Q: What does the study of adsorption in HSE06+D4 (starting from r²SCAN+rVV10's structures) give for a (100)-oriented CoZr<sub>6</sub>Cl<sub>15</sub> surface (Im-3m, no. 229)?
A: The ΔE<sub>ads</sub>(CO) at the HSE06-D4 level is -0.47 eV.

Q: What does HSE06 give for GaTe (R-3m)?
A: The calculated E<sub>gap</sub> is 0.63 eV.
Experimentally, GaTe (monoclinic, C2/m) has a band gap of 1.7 eV.

Task: estimate the r²SCAN+rVV10 result for CsTl3Bi2 (C2/m).
Answer: mass density 8.93 g/cm^3, formation energy ΔE<sub>cp</sub> relative to the most competing phases 15 meV atom⁻¹, cohesive energy (E<sub>coh</sub>) 2.36 eV/atom and electronic density of states at the Fermi level N(E<sub>F</sub>) 0.36 per eV per atom

Q: What does HSE06 with spin-orbit coupling where it matters, at 300 K give for dolomite-type SrSn(BO<sub>3</sub>)<sub>2</sub>?
A: The conduction-band DOS effective mass from HSE06 is 0.67 m0.

Q: What does r²SCAN give for the (0001) surface of T2-MgAl2C2 (P-3m1)?
A: The E<sub>vac</sub> − E<sub>VBM</sub> is 4.01 eV.

Q: What does PBEsol give for a (110)-oriented Ti<sub>3</sub>Zn<sub>3</sub>O surface (Fd-3m, no. 227)?
A: The surface energy per unit area is 1.96 J m-2.

Q: What does the study of doping limits (r²SCAN+rVV10, against HSE06's band edges) give for AgCdInS<sub>3</sub> (Cm, no. 8)?
A: The upper limit of the Fermi level under n-type doping, measured down from the CBM is 0.17 eV and the E<sub>F</sub> − E<sub>V</sub> at the p-type doping limit is 0.35 eV.

Q: What does r²SCAN+D4 give for Bi<sub>2</sub>Sb<sub>2</sub>S<sub>3</sub> (R-3m, no. 166)?
A: The shear modulus G is 19 GPa and the Young's modulus of elasticity is 48 GPa.

Q: What does RPBE give for a (01-12)-oriented TiVO<sub>3</sub> surface (R-3, no. 148)?
A: The RPBE-calculated nitrogen adsorption energy ΔE_N* is 0.32 eV.

Q: What does PBEsol give for a (011)-oriented CuPSe surface (Pnma, no. 62)?
A: The E<sub>vac</sub> − E<sub>F</sub> is 5.21 eV.

Task: estimate the r²SCAN result for a (102)-oriented CaCu<sub>4</sub>As<sub>3</sub> surface (P4/mmm, no. 123).
Answer: E<sub>vac</sub> − E<sub>F</sub> 4.48 eV

Q: What does r²SCAN give for MgSnP<sub>2</sub> (I-42d, no. 122)?
A: The enthalpy of formation is -0.41 eV/atom.

Q: What does r²SCAN+rVV10 give for PbCd<sub>2</sub>I<sub>6</sub> (R-3, no. 148)?
A: The bulk modulus B is 17 GPa.

Task: estimate the r²SCAN result for YMn7O12 (Im-3).
Answer: energy by which FM order is favored over the best competing order 5 meV per magnetic atom

Q: What does r²SCAN give for Sc<sub>11</sub>Ga<sub>20</sub>TcO<sub>48</sub> (F222, no. 22) (no spin)?
A: The average volume per atom is 10.6 Å³ per atom.

Q: What does r²SCAN+rVV10 give for Sr<sub>2</sub>Mg<sub>12</sub>Pd<sub>7</sub> (P-6, no. 174)?
A: The degree of elongation of the equilibrium particle shape is 1.04, the equilibrium crystal shape (ECS) flatness is 1, the dominant facet family's share of the equilibrium crystal shape (ECS) area is 46 %, the area-weighted mean surface energy from the Wulff construction is 1.015 J m-2, the formation energy ΔE<sub>f</sub> for a 5 nm crystallite is -0.325 eV/atom and the Wulff crystal sphericity is 0.96.

Task: estimate the r²SCAN result for Be<sub>2</sub>GeSiN<sub>4</sub> (I-4, no. 82).
Answer: enthalpy of formation -1.07 eV/atom

Task: estimate the r²SCAN+rVV10 result for NiAgBi2 (P-3m1).
Answer: enthalpy of formation 0.04 eV/atom

Task: estimate the the study of a defect (r²SCAN+rVV10, against HSE06's band edges) result for the point defect Be<sub>Sc</sub> in Sc<sub>2</sub>GeTe<sub>4</sub> (C2/m, no. 12).
Answer: defect formation energy at mid-gap under the most favorable growth conditions 0.47 eV

Q: What does GW (G₀W₀@r²SCAN) give for SrCd<sub>2</sub>P<sub>2</sub> (P-3m1, no. 164) (start: r²SCAN)?
A: The calculated E<sub>gap</sub> is 1.50 eV.
As measured, it has a band gap of 1.29 eV (a direct gap, at 298 K, by photoluminescence, on a powder).

Task: estimate the HSE06 result for Bi<sub>3</sub>GaS<sub>6</sub> (Cmc2<sub>1</sub>, no. 36).
Answer: calculated smallest valence-to-conduction band separation at the same k-point 2.29 eV and calculated E<sub>gap</sub> with SO coupling 1.51 eV

Task: estimate the the study of a defect (r²SCAN, against HSE06's band edges) result for interstitial H in YZrO3 (C2).
Answer: defect formation energy at mid-gap under the most favorable growth conditions -0.25 eV

Task: estimate the the study of a defect (r²SCAN+rVV10, against HSE06's band edges) result for the point defect Cu<sub>i</sub> in Pb<sub>2</sub>SbI (R-3m, no. 166).
Answer: defect formation energy at mid-gap under the most favorable growth conditions 1.34 eV and ΔE<sub>f</sub> of the interstitial (E<sub>F</sub> at mid-gap, μ of the pure element) 1.34 eV

Q: What does r²SCAN+rVV10 give for C3O2S2F4 (P21/c)?
A: The mass density is 2.16 g/cm^3, the formation energy ΔE<sub>cp</sub> relative to the most competing phases is 178 meV atom⁻¹ and the cohesive energy (E<sub>coh</sub>) is 4.63 eV/atom.